PET-MAD-S 1.6 (machine-learned potential) gives SnCdPb4Te6 [P-3m1, trigonal] a lowest optical phonon at the zone centre (negative if imaginary) of 25.45 cm⁻¹.
PBEsol on HSE06 bands with spin–orbit coupling gives BTe [P-3m1] an electron mobility at 300 K (mean over directions) of 117.0 cm²/(V s), an electron mobility at 300 K (in the basal plane) of 137.8 cm²/(V s), an electron mobility at 300 K (along c) of 75.53 cm²/(V s) and a hole mobility at 300 K (along c) of 62.42 cm²/(V s).
r2SCAN meta-GGA predicts that VCs2OF5 [I4mm, tetragonal] has a static dielectric constant of 6.
PET-OMat-S (machine-learned potential) gives AgLi2AsS4 [I-42m, tetragonal] a shear modulus (Hill average) of 14.71 GPa, a Young's modulus (Hill average) of 38.87 GPa, an elastic constant C11 of 54.25 GPa, an elastic constant C12 of 35.13 GPa, an elastic constant C13 of 27.56 GPa and an elastic constant C33 of 42.53 GPa.
DFT (PBEsol) gives AlP (aluminium phosphide) [I4mm, tetragonal] a lowest optical phonon at the zone centre (negative if imaginary) of 289.2 cm⁻¹.
DFT (PBEsol) gives GaInZnSe2STe [P1, triclinic] a bulk modulus of 37 GPa.
BEEF-vdW gives Sn4PbSe5 [R-3m, rhombohedral] a volume of 29 Å³/atom.
SevenNet-l3i5+D3(BJ) (machine-learned potential) predicts that alpha-tellurium(IV) oxide [P41212, tetragonal] has a formation energy of -1.1 eV/atom. In the lab, it shows a formation enthalpy of -77.58 kcal/mol (291 K).
DFT (PBEsol) predicts that ZnRh2Mo [Pmmm, orthorhombic] has a density of states within about 0.2 eV of the Fermi level of 0.699 states/eV per atom, a mean Fermi velocity of 4.544 10⁵ m/s, a shear modulus (Hill average) of 104.4 GPa, a Young's modulus (Hill average) of 273.9 GPa, a Drude plasma energy (mean over directions) of 5.934 eV and a resistivity times mean free path, ρλ (mean over directions) of 7.617 10⁻¹⁶ Ω m².
HSE06 hybrid DFT predicts that ZrTiGe [I4/mmm] (remark: doubtful: it includes the strain energy of another functional's geometry) has an energy relative to the P-62m structure of 45.81 meV/atom.
vdW-DF2 gives AlCl3 (aluminum trichloride) [R-3, rhombohedral] a lowest optical phonon at the zone centre (negative if imaginary) of 111.0 cm⁻¹.
DD-PBE0 predicts that ordered InSe0.5S0.5 [P3m1, trigonal] has a calculated smallest direct gap of 1.573 eV.
DFT (PBEsol) gives WSn2MgO6 [R3, rhombohedral] an elastic constant C11 of 151.7 GPa, an elastic constant C12 of 113.5 GPa, an elastic constant C13 of 36.60 GPa, an elastic constant C33 of 119.3 GPa and an elastic constant C44 of 28.64 GPa.
PET-OMAD-S (machine-learned potential) predicts that AuCuBeSiSe4 [I-4, tetragonal] has a formation energy of -0.3 eV/atom.
DFT (PBEsol) predicts that SrV2O6 (strontium metavanadate) [C2/m, monoclinic] (remark: without LO-TO splitting) has a highest zone-center phonon frequency of 905 cm-1.
DFT (PBEsol) predicts that Cu7FeCo2 [Pm, monoclinic] has a density of 9.240 g/cm³, a mean distance to the nearest neighbour of 2.463 Å, a lattice constant a of 4.348 Å, a lattice constant b of 2.495 Å, a lattice constant c of 10.35 Å and a β of the conventional cell of 98.12 °.
DFT (PBEsol) gives ordered InSb0.5As0.5 [P3m1, trigonal] a lowest optical phonon at the zone centre (negative if imaginary) of 31.86 cm⁻¹, a mean lattice thermal conductivity at 300 K of 8.864 W/(m K), a lattice thermal conductivity across the c axis at 300 K of 9.119 W/(m K), a lattice thermal conductivity along the c axis at 300 K of 8.352 W/(m K) and a mean lattice thermal conductivity at 300 K with a single isotope of each element of 8.889 W/(m K).
SevenNet-l3i5 (machine-learned potential) gives Nb5Mo3 [P4/mmm] (-1% biaxial strain in the (100) plane) a volume of 17 Å³/atom.
HSE06 hybrid DFT gives AlZnCuY [R3m, rhombohedral] a volume of 19 Å³/atom.
PET-OMAD-S (machine-learned potential) predicts that Be2Li2PSb [P4mm, tetragonal] has a volume of 15 Å³/atom.
r2SCAN meta-GGA predicts that Ni5Sc [F-43m, cubic] (+1.6% equibiaxial strain in (111), other strain components zero) has a mean distance to the nearest neighbour of 2.471 Å, a shortest distance from Sc to its first shell of neighbours of 2.761 Å and a longest distance from Sc to its first shell of neighbours of 2.902 Å.
BEEF-vdW predicts that Y4AsP2Se [P2/m, monoclinic] (+1.5% equibiaxial strain in (001), other strain components zero) has a density of states within about 0.2 eV of the Fermi level of 0.236 states/eV per atom, an energy relative to the unstrained cell of 6.070 meV/atom and a mean in-plane stress, positive in tension of 2.693 GPa.
TASK gives NiWO4 (nickel(II) tungstate) [P2/c, monoclinic] (remark: not the ground state) a largest spin moment on one atom of 1.710 μB. As measured, NiWO4 (P2/c) has an ordered moment of 2.25 μB (for Ni, by neutron diffraction, on a single crystal).
GFN1-xTB (tight binding) predicts that zinc-blende gallium(III) arsenide [F-43m, cubic] (+2.25% shear deformation between [110] and [001]) has an energy relative to the unstrained cell of 1.342 meV/atom and a shear stress of 0.809 GPa.